DFT results

tetragonal Ga3NaK (space group I4/mmm) / vdW-DF-cx / volume: 26 Å³ per atom
rhombohedral ordered In1.5Ga0.5O3 (space group R3) / PBE / volume: 12 Å³ per atom
β-silicon nitride (space group P63/m) / PBE+D3 / volume: 11 Å³ per atom; vs experiment: volume = 10.39 Å³/atom (150 K, diffraction)
Al4PN3 (space group P-43m) / PBEsol / volume: 13 Å³ per atom
monoclinic ScYCl2 (space group P2/m) / PBE+D3(BJ) / volume: 25 Å³ per atom
cubic ordered Si0.125Ge0.875 (space group P-43m) / PET-OMat-S (machine-learned potential) / volume: 23 Å³ per atom
Lu2Si2O7 (space group C2/m) / SevenNet-l3i5 (machine-learned potential) / volume: 13 Å³ per atom; vs experiment: volume = 12.51 Å³/atom (293 K, diffraction)
rhombohedral yttrium orthoaluminate (space group R-3) / LDA / volume: 11 Å³ per atom; vs experiment: YAlO3 (P63/mmc): volume = 12.34 Å³/atom (diffraction)
B11 AgTi / EAM (force field) / volume: 18 Å³ per atom; vs experiment: AgTi (P4/mmm): volume = 17.17 Å³/atom (diffraction)
HfZrO4 (space group P21) / MACE-MPA-0 (machine-learned potential) / volume: 12 Å³ per atom
monoclinic mercury indium selenide (space group C2) / PW91 / volume: 30 Å³ per atom; vs experiment: HgIn2Se4 (I-4): volume = 28.00 Å³/atom (diffraction)
tetragonal Co2SrAs2 (space group I4/mmm) / MACE-MPA-0 (machine-learned potential) / volume: 18 Å³ per atom
SnPb3Se2Te2 (space group C2/m) / PET-OMat-S (machine-learned potential) / volume: 32 Å³ per atom
tetragonal FeNiKAs2 (space group I-4m2) / MACE-MPA-0 (machine-learned potential) / volume: 20 Å³ per atom
NiAs-type vanadium phosphide / SevenNet-0 (machine-learned potential) / volume: 13 Å³ per atom; vs experiment: volume = 13.62 Å³/atom (diffraction)
ZrTiW12 (space group Cmmm) / EAM (force field) / volume: 16 Å³ per atom
rhombohedral ScAlO3 (space group R32) / SevenNet-l3i5 (machine-learned potential) / volume: 10 Å³ per atom; vs experiment: ScAlO3 (Pnma): volume = 9.30 Å³/atom (293 K, diffraction)
monoclinic Co6Ir3Pd (space group Pm) / PBEsol / volume: 12 Å³ per atom
CaB6 (space group Pm-3m) / PET-OMat-S (machine-learned potential) / volume: 10 Å³ per atom; vs experiment: volume = 10.21 Å³/atom (diffraction)
cubic ordered In0.75Ga0.25Sb (space group P-43m) / PBE / volume: 35 Å³ per atom
monoclinic ordered Al0.5Ga0.5P (space group Cm) / revPBE+D3(BJ) / volume: 20 Å³ per atom
hexagonal sodium (space group P63/mmc) / PBEsol (remark: doubtful) / volume: 36 Å³ per atom; vs experiment: volume = 37.81 Å³/atom (5 K, diffraction)
wurtzite CdS (space group P63mc) / r2SCAN / volume: 25 Å³ per atom; vs experiment: volume = 25.12 Å³/atom (diffraction)
tetragonal Al2CoMn (space group P4/mmm) / PBE / volume: 12 Å³ per atom